First-principles data

Compound & Symmetry & System & Functional & Remark & Result & experiment \\
\hline
AlCdNO & Pmc2$_{1}$, no. 26 & - & DFT (r2SCAN) & - & lowest q = 0 optical phonon frequency ν$_{opt}$ (minus sign if imaginary) 70.36 cm-1; mean clamped-ion dielectric constant 4.741; direction-averaged n(0) 2.177 & - \\
VMnInF$_{6}$ & P312, no. 149 & - & LDA+U & - & net spin moment 0.78 μ_B/atom & - \\
AgNi7 & P4/mmm & - & EAM (force field) & without LO-TO splitting & highest phonon wavenumber at q = 0 (without LO–TO splitting) 303 cm-1 & - \\
BiPt$_{4}$Dy$_{4}$Sb$_{3}$ & P-43m, no. 215 & - & DFT-PBEsol & - & mean atomic volume 23.6 A^3/atom & - \\
NbScCa$_{2}$O$_{6}$ & Fm-3m, no. 225 & - & DFT (LDA) & - & average electron effective mass 0.55 m₀ & - \\
L12 Fe3Ga & Pm-3m & +2% biaxial strain in the (001) plane & DFT-PBEsol & - & net spin moment 1.72 μ_B/atom & - \\
alpha-stannous oxide & - & - & DFT (LDA) & - & mean atomic volume 16.5 A^3/atom & volume 17.48 Å³/atom (diffraction) \\
CuAgGaAlO4 & I-4 & - & hybrid DFT (HSE06) & - & formation energy from the elements -1.61 eV per atom & - \\
GaInZn$_{4}$O$_{7}$ & P6$_{3}$/mmc, no. 194 & +3% uniaxial strain along [1-100] & DFT (r2SCAN) & - & mean atomic volume 11.9 A^3/atom & - \\
BiBaO$_{2}$I & I4mm, no. 107 & - & DFT-PBEsol & - & formation energy from the elements -1.86 eV per atom & - \\
Mo$_{2}$Si & I4/mcm, no. 140 & on the lattice of Ta2Si & DFT-PBEsol & - & calculated bandgap energy 0.00 eV & - \\
ZnNb$_{5}$ & P-62m, no. 189 & on the lattice of Zr5Zn & hybrid DFT (HSE06) & without LO-TO splitting & highest phonon wavenumber at q = 0 (without LO–TO splitting) 156 cm-1 & - \\
VNi2Ag & P4/mmm & - & hybrid DFT (HSE06) & - & density of states N(E) averaged over approximately E$_{F}$ ± 0.2 eV 0.589 states/eV per atom; ⟨v$_{F}$⟩ 4.953 10⁵ m/s & - \\
Cd5MgSe4Te2 & P3m1 & - & r²SCAN+rVV10 & - & formation energy from the elements -0.75 eV per atom & - \\
Pt$_{2}$WTi$_{3}$ & P4/mmm, no. 123 & - & DFT (r2SCAN) & - & density of states N(E) averaged over approximately E$_{F}$ ± 0.2 eV 0.837 states/eV per atom; direction-averaged ω$_{p}$ 4.635 eV; ω$_{p}$ (basal plane) 4.965 eV; Drude plasma frequency for light polarized along c 3.890 eV; ρ$_{0λ}$ averaged over transport directions 9.729 10⁻¹⁶ Ω m²; product of resistivity and electron mean free path in the ab plane 8.295 10⁻¹⁶ Ω m² & - \\
CaTlInBr3Cl & Cm & - & DFT-PBEsol & - & mean atomic volume 32.8 A^3/atom & - \\
ordered AlP$_{0.25}$As$_{0.5}$Sb$_{0.25}$ & I-42m, no. 121 & - & DFT (r2SCAN) & - & lowest q = 0 optical phonon frequency ν$_{opt}$ (minus sign if imaginary) 97.55 cm-1; lattice thermal conductivity at 300 K, averaged over x, y and z 42.15 W/(m K); κ$_{L}$ (⊥ c, 300 K) 43.02 W/(m K); lattice thermal conductivity in the c direction at 300 K 40.42 W/(m K); isotropic average of the lattice thermal conductivity tensor at 300 K in the absence of isotopic disorder 42.79 W/(m K) & - \\
Ga$_{3}$AuBa & I4mm, no. 107 & - & DFT-PBEsol & - & single-crystal elastic constant C33 101.3 GPa; single-crystal elastic constant C44 39.52 GPa; polycrystalline Poisson's ratio ν (Hill average) 0.288; speed of sound (longitudinal, polycrystalline) 3.618 km/s; transverse sound velocity v$_{t}$ of the polycrystalline aggregate 1.975 km/s; Θ$_{D}$ (elastic) 234.1 K & - \\
Ga4Al2P5Sb & P3m1 & - & hybrid DFT (HSE06) & - & mean atomic volume 21.8 A^3/atom & - \\
Cu$_{7}$Rh & Fm-3m, no. 225 & - & rSCAN & doubtful: it includes the strain energy of another functional's geometry & formation energy from the elements 0.00 eV per atom & - \\
SrAs$_{2}$O$_{6}$ & C2/m, no. 12 & - & DFT (r2SCAN) & - & formation energy from the elements -1.76 eV per atom & - \\
double perovskite strontium aluminum niobate & - & -0.5% biaxial strain in the (110) plane & DD-r²SCANH & - & calculated bandgap energy 5.47 eV & - \\
L10 FeNi & - & +1.5% biaxial strain in the (110) plane & vdW-DF2 & - & net spin moment 1.62 μ_B/atom & unstrained Fe0.5Ni0.5 (alloy, Fm-3m): saturation moment per atom 1.56 μB (single crystal, 300 K, disordered, volume magnetization) \\
ordered Pd$_{2}$Si$_{0.25}$Ge$_{0.75}$ & I4mm, no. 107 & - & DFT-PBEsol & - & formation energy from the elements -0.56 eV per atom & - \\